Computed values

When 6H-SiC [No. 186] (uniaxial strain ∥ [11-20]: +1%) is calculated with PET-MAD-S 1.6 (machine-learned potential), the energy relative to the unstrained cell is 1.359 meV/atom and the uniaxial stress, positive in tension is 4.181 GPa. We ran PET-OMAD-S (machine-learned potential) on rutile-type WO2 ((001)-plane biaxial strain: +2.4%, cell clamped out of plane) and found that its energy relative to the unstrained cell is 26.73 meV/atom and its mean in-plane stress, positive in tension is 15.62 GPa. When α-LiH2N [I-4] is calculated with GLLB-SC, the hole mass (harmonic mean over directions) is 6.318 m_e. When orthorhombic TiHfPb2O6 [No. 38] is calculated with SevenNet-l3i5 (machine-learned potential), the volume is 14 Å³/atom. When tetragonal ZnLi2OSe [No. 123] (uniaxial strain ∥ [100]: +1.2%) is calculated with PBE0, the calculated smallest direct gap is 2.077 eV. We ran SevenNet-0 (machine-learned potential) on trigonal Zr4Hf2CP5 [No. 156] and found that its bulk modulus is 140 GPa. When monoclinic Sn2Si4C5Ge [No. 6] (uniaxial strain ∥ [100]: -1.2%) is calculated with r2SCAN, the lattice constant a is 4.540 Å, the lattice constant b is 3.193 Å, the lattice constant c is 10.90 Å, the density is 5.069 g/cm³, the mean distance to the nearest neighbour is 1.985 Å and the shortest distance from Sn to its first shell of neighbours is 2.118 Å. When Chevrel-phase PbMo6S8 is calculated with GFN1-xTB (tight binding), the density of states within about 0.4 eV of the Fermi level is 0.619 states/eV per atom. When Cs2FeCl4 [I4/mmm] is calculated with PBEsol, the formation energy is -1.5 eV/atom. When tetragonal CuIr2 [No. 139] is calculated with PBE, the calculated band gap is 0.0 eV. We ran PBE on NaMoO2 [R-3m] and found that its density of states within about 0.2 eV of the Fermi level is 0.289 states/eV per atom and its mean Fermi velocity is 6.200 10⁵ m/s. We ran PBE on rhombohedral ZnCdTe2 [No. 160] ((0001)-plane biaxial strain: +2%) and found that its lattice constant a is 4.607 Å, its lattice constant c is 21.98 Å, its density is 5.338 g/cm³, its mean distance to the nearest neighbour is 2.742 Å, its shortest distance from Zn to its first shell of neighbours is 2.675 Å and its longest distance from Zn to its first shell of neighbours is 2.772 Å. We ran PBEsol on rhombohedral PbLi8O6 [No. 148] ((11-20)-plane biaxial strain: -1%) and found that its energy relative to the unstrained cell is 1.227 meV/atom and its mean in-plane stress, positive in tension is -1.704 GPa. We ran PBEsol on trigonal ZrLi2F6 ((0001)-plane biaxial strain: -0.5%) and found that its volume is 11 Å³/atom. Experimentally, unstrained ZrLi2F6 (P-31m) has a volume of 11.09 Å³/atom (diffraction). When stannite SnCdCu2Se4 [No. 121] is calculated with LDA, the volume is 23 Å³/atom. Measurements on it find a volume of 24.26 Å³/atom (diffraction). We ran PBE on Al3PAsSb [P3m1] (+2% uniaxial strain along [11-20], other dimensions held) and found that its lowest optical phonon at the zone centre (negative if imaginary) is 55.18 cm⁻¹.